DFT results

## indium(III) bromide [No. 12]
HSEsol results
theoretical direct gap E$_{g}$^dir: 4.02 eV

## Ba$_{4}$Cl$_{2}$Ge$_{3}$S$_{9}$ [No. 173], on the r2SCAN+rVV10 structure
HSE06 with spin-orbit coupling results
theoretical bandgap energy: 3.8 eV
experimental value: band gap 2.91 eV (hexagonal)

## CaCuO$_{7}$P$_{2}$ [No. 14]
HSE06+D3 results
mean atomic volume: 12 Å3/atom
experimental value: volume 11.77 Å³/atom (diffraction)

## cesium bismuth telluride [No. 12]
PBE0 results
mean atomic volume: 38 Å3/atom
experimental value: volume 36.49 Å³/atom (293 K, diffraction)

## PbFCl-type strontium chlorofluoride
r²SCAN0 results
lattice parameter a: 4.111 Å
unit cell dimension c: 6.958 Å
experimental value: a = 4.126, c = 6.958 Å

## antifluorite potassium sulphide
DFT (PBEsol) results
lattice parameter a: 7.336 Å
experimental value: a = 7.39 Å (fluorite, X-ray diffraction)

## rock-salt tin(II) telluride
SCAN results
remark: negative for an imaginary frequency, so the structure is unstable in this method
zone-center TO phonon frequency: -55.3 cm⁻¹
experimental value: zone-centre TO phonon 3.2 meV, or 25.8 cm⁻¹ (rock salt, 4 K)

## rock-salt YS [Fm-3m]
rev-vdW-DF2 results
elastic stiffness c33: 250 GPa
elastic stiffness c44: 22.6 GPa
elastic stiffness c66: 22.6 GPa
experimental value: C44 30 GPa

## tetragonal AuBr$_{3}$Cs perovskite
r²SCANh results
theoretical direct gap E$_{g}$^dir: 1.25 eV
experimental value: optical gap 1.6 eV (distorted perovskite, optical reflectivity)

## Ba$_{2}$Cu$_{3}$NaS$_{5}$ [No. 12]
DFT (LDA) results
enthalpy of formation: -1.1 eV atom⁻¹

## K2CrO4 [Pnma]
PBE+D3 results
highest Γ-point phonon frequency including LO-TO splitting: 962 cm⁻¹

## Al$_{3}$Pt$_{2}$ [No. 164]
hybrid DFT (HSE06) results
enthalpy of formation: -1.2 eV atom⁻¹
experimental value: formation enthalpy -0.9846 eV/atom (quoted from the de Boer and Pretorius compilations)